DFT results

With DFT-PBE, we obtain for ordered Mg$_{0.5}$Zn$_{0.5}$O (R$\bar{3}$m, No. 166) a lowest optical phonon at the zone centre (negative if imaginary) of 151.6 cm⁻¹ and a mean electronic relative permittivity of 4.067.
Calculations on Pb4SSe3 (P4/mmm) (-4.5% uniaxial strain along [001], other dimensions held) with DFT-PBEsol yield a lowest optical phonon at the zone centre (negative if imaginary) of 12.81 cm⁻¹.
Calculations on niobium monophosphide (NbP) (P6$_3$/mmc, No. 194) with revPBE (remark: doubtful) yield a mean Fermi velocity of 2.997 10⁵ m/s.
Calculations on dichromium trisulfide (Cr$_2$S$_3$) (R$\bar{3}$, No. 148) (uniaxial [0001] strain of +0.8%) with DFT (LDA) yield a mean transverse strain of -0.220 %.
With GW (G0W0 from PBE), we obtain for ordered Mg$_{0.75}$Zn$_{0.25}$O (R$\bar{3}$m, No. 166) a calculated band gap of 5.5 eV.
With PET-OMAD-S (machine-learned potential), we obtain for WGeSi (C2/m, No. 12) (remark: without LO-TO splitting) a highest zone-center phonon frequency of 403 cm⁻¹.
Calculations on elemental selenium (Se) (Pm$\bar{3}$m, No. 221) (+3.6% (001) biaxial strain, out-of-plane dimension fixed) with r2SCAN+D3(BJ) yield a density of states within about 0.2 eV of the Fermi level of 0.510 states/eV per atom and a mean in-plane stress, positive in tension of 5.593 GPa.
Calculations on Al$_2$GaN$_3$ (I4/mmm, No. 139) with DFT-PBEsol yield a density of 5.287 g/cm³, a mean distance to the nearest neighbour of 2.027 Å, a lattice constant a of 2.905 Å, a lattice constant c of 12.34 Å and a mean distance from the Al site to its 6 nearest neighbours of 2.049 Å.
With revTPSS, we obtain for Ga$_2$Sn (P6$_3$/mmc, No. 194) (remark: doubtful) a density of states within about 0.2 eV of the Fermi level of 0.361 states/eV per atom.
Calculations on 6H-carborundum (P6$_3$mc, No. 186) (initial space group P63mc) with DFT-PBEsol yield a static dielectric constant of 11. Experimentally, it has a static permittivity of 9.7 (6H, 298 K).
Calculations on CdZnGeO$_4$ (Pmc2$_1$, No. 26) (under 4 GPa) with SevenNet-0 (machine-learned potential) yield a volume of 11 Å³ per atom.
Calculations on MgTe (F-43m) with PBE+SOC yield a volume of 35 Å³ per atom. Measurements on MgTe (P63mc) find a volume of 32.42 Å³/atom (diffraction).
Calculations on MnNi$_2$Si (Fm$\bar{3}$m, No. 225) with WC yield a net magnetic moment of 0.9 μB per atom.
Calculations on hafnium mononitride (HfN) (Fm$\bar{3}$m, No. 225) (fixed TiN cell) with DFT-PBEsol (remark: without LO-TO splitting) yield a highest zone-center phonon frequency of 718 cm⁻¹.
Calculations on SnGeO2 (Cmc21) with HSE06@PBE yield a calculated smallest direct gap of 2.938 eV.
Calculations on dicopper oxide (Cu$_2$O) (R$\bar{3}$m, No. 166) (uniaxial [1$\bar{1}$00] strain of +1.2%) with PBE+D3 yield a calculated smallest direct gap of 1.100 eV. Experiment gives unstrained Cu2O (Pn-3m) a band gap of 2.0 eV (bulk).
Calculations on Zr$_2$HfN$_3$ (Immm, No. 71) (fixed Zr$_2$TiN$_3$ cell) with DFT-PBE yield a mean distance to the nearest neighbour of 2.233 Å and a mean distance from the Hf site to its 6 nearest neighbours of 2.226 Å.
Calculations on Li$_3$In (I4/mmm, No. 139) with DFT-PBEsol yield a density of 3.145 g/cm³, a mean distance to the nearest neighbour of 2.922 Å, a lattice constant a of 4.132 Å, a lattice constant c of 8.388 Å and a mean distance from the In site to its 12 nearest neighbours of 2.937 Å.
Calculations on ordered SnSe$_{0.5}$Te$_{0.5}$ (R$\bar{3}$m, No. 166) with DFT-PBE yield an elastic constant C44 of 43.47 GPa, a Poisson's ratio (Hill average) of 0.237, a longitudinal speed of sound in a polycrystal of 3.672 km/s, a transverse speed of sound in a polycrystal of 2.155 km/s and an elastic Debye temperature of 228.7 K.
Calculations on La2Lu2N3F3 (Pm) with DFT-r2SCAN yield a hole mass (harmonic mean over directions) of 1.140 m_e.
Calculations on Ba$_2$SnTiO$_6$ (P4/mmm, No. 123) with DFT-PBE yield a volume of 14 Å³ per atom.
Calculations on ordered Mg$_{0.5}$Cd$_{0.5}$F$_2$ (Cmmm, No. 65) ((010)-plane biaxial strain: +3%) with DFT-PBE yield a volume of 14 Å³ per atom.
With DFT-PBE, we obtain for Ce$_2$ZrO$_6$ (Immm, No. 71) ((100)-plane biaxial strain: +1%) (remark: doubtful) a hole mass (harmonic mean over directions) of 2.324 m_e.
Calculations on indium(III) phosphide (InP) (-4.5% (001) biaxial strain, out-of-plane dimension fixed) with DFT (LDA) yield a calculated band gap of 0.6 eV. Measurements on unstrained InP (F-43m) find a band gap of 1.35 eV (300 K).